Computed values

Cd4SSeTe2 in P-42m by Stillinger-Weber (force field) -> shear modulus (Hill average) 25.44 GPa, Young's modulus (Hill average) 64.92 GPa, elastic constant C11 74.81 GPa, elastic constant C12 32.49 GPa, elastic constant C13 35.70 GPa, elastic constant C33 77.50 GPa
ZnLaNi2As2 in P-3m1, fixed MgLaNi2As2 cell by BLYP -> density of states within about 0.2 eV of the Fermi level 0.679 states/eV per atom
InAl3Se4 in P63mc by r2SCAN+D3(BJ) (remark: without LO-TO splitting) -> highest zone-center phonon 457 cm⁻¹
Ta5Cr in C2/m, +1% uniaxial strain parallel to [001] by r2SCAN meta-GGA -> longest distance from Ta to its first shell of neighbours 3.481 Å, mean transverse strain -0.337 %
CuGaW2O8 in C2/c by r2SCAN meta-GGA -> volume 11 Å³ per atom
Pd2Ni2GeSi in P4mm by rev-vdW-DF2 -> density of states within about 0.2 eV of the Fermi level 0.163 states/eV per atom
TlInS in P3m1 by r2SCAN meta-GGA -> volume 28 Å³ per atom
CuGeP2 in I-42d, +2% (001) biaxial strain, out-of-plane dimension fixed by r2SCAN meta-GGA (remark: without LO-TO splitting) -> highest zone-center phonon 344 cm⁻¹
HgSn2ZnTe4 in C2/m by r2SCAN+rVV10 (remark: doubtful: it includes the strain energy of another functional's geometry) -> formation energy -0.2 eV per atom
V2Al in Cmcm, +2% biaxial strain parallel to (010) by GAM -> volume 14 Å³ per atom
SnZn4SSe4 in R3m by r2SCAN meta-GGA -> volume 24 Å³ per atom
1T-vanadium diselenide in P-3m1 by r2SCAN+D3(BJ) -> lattice constant a 3.401 Å, lattice constant c 6.081 Å, density 5.694 g/cm³, mean distance to the nearest neighbour 2.489 Å, shortest distance from Se to its first shell of neighbours 2.489 Å, longest distance from Se to its first shell of neighbours 2.489 Å; vs lab value: a = 3.356, c = 6.104 Å (1T trigonal, powder X-ray diffraction)
AuCu3 in Pmm2 by GGA-PBEsol -> phonon-limited resistivity at 300 K 3 μΩ cm; vs lab value: AuCu3 (Pm-3m): resistivity 4.6 μΩ cm (ordered, slow cooled from 400 C, before irradiation)
Y2Se3 in R-3m by HSE06+D3 -> calculated band gap 2.6 eV
SrMgTe2 in R-3m by HSE06 hybrid DFT -> lowest optical phonon at the zone centre (negative if imaginary) 79.62 cm⁻¹
Mg3ZnO4 in Cmmm, +3.6% biaxial strain parallel to (001) by PET-MAD-S 1.6 (machine-learned potential) -> volume 10 Å³ per atom
VMoGe4 in Cmmm by GGA-PBEsol -> formation energy -0.2 eV per atom
LiBa2AgP2 in P-6m2 by mBJ -> electron effective mass 0.51 electron masses
Hf3PtSe8 in P-3m1, +1.6% biaxial strain parallel to (0001) by r2SCAN+D3(BJ) -> energy relative to the unstrained cell 5.895 meV/atom, mean in-plane stress, positive in tension 2.380 GPa
Sn2MnTe4 in C2/m by GGA-PBEsol -> formation energy -0.1 eV per atom
NaLi3Sr2Se4 in Cm by r2SCAN+rVV10 -> calculated band gap 3.4 eV
Ba2Tl2O5 in Ima2 by PET-MAD-S 1.6 (machine-learned potential) -> volume 18 Å³ per atom; vs lab value: Ba2Tl2O5 (Pnma): volume 18.17 Å³/atom (diffraction)
Ga4AlN2As3 in R3m by r2SCAN meta-GGA -> formation energy -0.3 eV per atom
AlN (aluminum nitride), [1-100]–[11-20] shear strain: +3% by PBEsol+D3 -> energy relative to the unstrained cell 3.546 meV/atom, shear stress 3.640 GPa
Cs2Ga2As2O in C2/m, [100]–[010] shear strain: +6.75% by GGA-PBEsol (remark: without LO-TO splitting) -> highest zone-center phonon 616 cm⁻¹
Sr2Sb2O5 in C2/m by HISS -> calculated smallest direct gap 3.331 eV, hole mass (harmonic mean over directions) 0.610 m_e
V2Se in P4/nmm by r2SCAN+D3(BJ) -> volume 15 Å³ per atom
Fe2Rh6AlGa3 in I4mm by GGA-PBEsol -> energy of mixing from FeRh3Al2 and FeRh3Ga2 in the P4/mmm structure -0.238 meV/atom, Poisson's ratio (Hill average) 0.329, longitudinal speed of sound in a polycrystal 5.707 km/s, transverse speed of sound in a polycrystal 2.880 km/s, elastic Debye temperature 406.9 K
Ba2Ca2P2O in I4/mmm, fixed Ba2Ca2As2O cell by DD-r2SCANH -> calculated band gap 1.7 eV
RbKAuBi in Ama2 by DD-r2SCANH -> calculated band gap 1.7 eV
KNbO3 in Amm2, +2.4% biaxial strain in the (001) plane, other dimensions held by MACE-MPA-0 (machine-learned potential) -> energy relative to the unstrained cell 13.65 meV/atom, mean in-plane stress, positive in tension 6.263 GPa
AlGeTe3 in P-31m by DFT-LDA (remark: without LO-TO splitting) -> highest zone-center phonon 291 cm⁻¹